DFT (PBEsol) run on rutile MgF2 [P42/mnm], at 9 GPa finished: cell volume per atom = 10.1 Å³/atom [observed: MgF2 (P42/mnm) at ambient pressure: volume 10.87 Å³/atom (diffraction)]
revTPSS run on Ca2Bi [I4/mmm] finished: cell volume per atom = 33.0 Å³/atom [observed: volume 30.71 Å³/atom (diffraction)]
r2SCAN meta-GGA run on NaAlSi [P4/nmm] finished: cell volume per atom = 20.6 Å³/atom [observed: volume 21.03 Å³/atom (diffraction)]
PET-MAD-S 1.6 (machine-learned potential) run on face-centered cubic iridium, +1.2% [001] uniaxial strain finished: cell volume per atom = 14.4 Å³/atom [observed: unstrained Ir (Fm-3m): volume 14.15 Å³/atom (diffraction)]
DFT (PBEsol) run on TiAl3-type InPd3 [I4/mmm] finished: cell volume per atom = 15.7 Å³/atom
r2SCAN meta-GGA run on alpha-nickel(II) sulfide finished: cell volume per atom = 13.2 Å³/atom [observed: volume 13.71 Å³/atom (300 K, diffraction)]
revPBE run on tantalum [Im-3m] finished: cell volume per atom = 18.5 Å³/atom [observed: volume 18.06 Å³/atom (diffraction)]
optB88-vdW run on WMoGe2Si2 [P4/mmm] finished: cell volume per atom = 14.8 Å³/atom
MACE-MPA-0 (machine-learned potential) run on Ti2AlB [P63/mmc] finished: cell volume per atom = 14.6 Å³/atom
PET-OMAD-S (machine-learned potential) run on sodium niobate [R3c] finished: cell volume per atom = 12.0 Å³/atom [observed: volume 11.93 Å³/atom (84 K, diffraction)]
SCAN run on zincblende silicon carbide finished: cell volume per atom = 10.3 Å³/atom [observed: volume 10.35 Å³/atom (diffraction)]
DFT (PBE) run on ordered In0.5Al0.5N [P3m1] finished: cell volume per atom = 13.2 Å³/atom
PBE+D3(BJ) run on antifluorite Na2Se [Fm-3m] finished: cell volume per atom = 25.6 Å³/atom [observed: volume 26.31 Å³/atom (diffraction)]
DFT (PBEsol) run on Li2CN2 [I4/mmm] finished: cell volume per atom = 11.6 Å³/atom [observed: volume 11.78 Å³/atom (diffraction)]
DFT-LDA run on wurtzite zinc sulfide [P63mc] finished: cell volume per atom = 18.5 Å³/atom [observed: volume 19.81 Å³/atom (diffraction)]
DFT (PBEsol) run on ZrWC2 [P-6m2] finished: cell volume per atom = 11.2 Å³/atom
DFT (PBEsol) run on rocksalt calcium selenide [Fm-3m], +3% [001] uniaxial strain finished: cell volume per atom = 25.7 Å³/atom
DFT (PBE) run on zincblende gallium antimonide finished: cell volume per atom = 30.0 Å³/atom
CHGNet 0.3.0 (machine-learned potential) run on KTaO3 [Pm-3m], -2.4% biaxial strain in the (001) plane finished: cell volume per atom = 12.6 Å³/atom [observed: unstrained KTaO3 (Pm-3m): volume 12.69 Å³/atom (298 K, diffraction)]
DFT-LDA run on RuIr [P-3m1] finished: cell volume per atom = 13.5 Å³/atom
rSCAN run on NaLi3I4 [Pm-3m] finished: cell volume per atom = 29.2 Å³/atom
PBEsol+D3(BJ) run on hcp zinc [P63/mmc], biaxial ε_∥ = +1.2%, (0001) plane finished: cell volume per atom = 13.5 Å³/atom [observed: unstrained Zn (P63/mmc): volume 15.21 Å³/atom (diffraction)]
DFT (PBE) run on BeZnS2 [P-4m2], +0.5% [100] uniaxial strain finished: cell volume per atom = 17.2 Å³/atom
rSCAN run on wurtzite ZnSe [P63mc] finished: cell volume per atom = 22.6 Å³/atom [observed: volume 22.39 Å³/atom (diffraction)]
DFT (PBE) run on AgMo3 [P4/mmm] finished: cell volume per atom = 16.3 Å³/atom
DFT-LDA run on NaNCO [R3m], at 7.5 GPa finished: cell volume per atom = 11.0 Å³/atom [observed: NaNCO (R3m) at ambient pressure: volume 13.93 Å³/atom (diffraction)]
WC run on B2 RuAl [Pm-3m], at 2.5 GPa finished: cell volume per atom = 13.2 Å³/atom [observed: RuAl (Pm-3m) at ambient pressure: volume 13.39 Å³/atom (diffraction)]
PET-OMat-S (machine-learned potential) run on ordered Sc0.5Ga0.5N [P3m1] finished: cell volume per atom = 13.2 Å³/atom
PET-MAD-S 1.6 (machine-learned potential) run on rock-salt NaCl [Fm-3m], at 6 GPa finished: cell volume per atom = 18.9 Å³/atom [observed: NaCl (Fm-3m) at ambient pressure: volume 22.19 Å³/atom (diffraction)]
revTPSS run on tetragonal rutile tin dioxide finished: cell volume per atom = 12.5 Å³/atom [observed: volume 11.91 Å³/atom (diffraction)]
rev-vdW-DF2 run on lime (calcium oxide), -0.8% [111] uniaxial strain finished: cell volume per atom = 13.9 Å³/atom [observed: unstrained CaO (Fm-3m): volume 13.97 Å³/atom (293 K, diffraction)]
PET-OMat-S (machine-learned potential) run on rutile osmium dioxide finished: cell volume per atom = 11.0 Å³/atom [observed: volume 10.75 Å³/atom (diffraction)]